Task: estimate the r²SCANh result for monoclinic HfSnO4 (#13).
Answer: calculated E_g 5.1 eV

Q: What does r²SCAN+rVV10 give for rhombohedral CuGaO3 (#148)?
A: The calculated E_g is 1.2 eV.

Task: estimate the r²SCAN+rVV10 result for monoclinic Li3CaVN3 (#12).
Answer: calculated E_g 0.5 eV

Experiment gives GaS (phase not stated) a band gap of 2.5 eV (indirect, bulk).
Task: estimate the hybrid DFT (HSE06) result for monoclinic gallium(II) sulfide (GaS) (#12).
Answer: calculated E_g 2.8 eV

Task: estimate the hybrid DFT (HSE06) result for CuGa2AsTe2 (I-4m2).
Answer: calculated E_g 0.9 eV

Q: What does r²SCAN+rVV10 give for trigonal Be2HfS4 (#164)?
A: The calculated E_g is 1.3 eV.

Task: estimate the hybrid DFT (HSE06) result for cubic cesium magnesium tribromide (CsMgBr3) (#221).
Answer: calculated E_g 3.9 eV

Q: What does hybrid DFT (HSE06) give for rhombohedral CaThSe3 (#148)?
A: The calculated E_g is 3.4 eV.

When Zr0.5Ti0.5O2 (alloy, Pbcn) is measured, the band gap is 3.65 eV (diffuse reflectance at room temperature).
Q: What does hybrid DFT (HSE06) give for tetragonal ordered Zr0.5Ti0.5O2 (#119)?
A: The calculated E_g is 3.7 eV.

As measured, ZnAl2S4 (Fd-3m) has a band gap of 3.42 eV (spinel).
Task: estimate the HSE06+D3 result for spinel zinc thioaluminate.
Answer: calculated E_g 3.5 eV

Q: What does HSEsol give for orthorhombic CsBeAuS2 (#69)?
A: The calculated E_g is 2.0 eV.

In the lab, HfSiO4 (amorphous) shows a band gap of 6.0 eV.
Task: estimate the PBE0 result for reidite-type hafnium orthosilicate.
Answer: calculated E_g 7.5 eV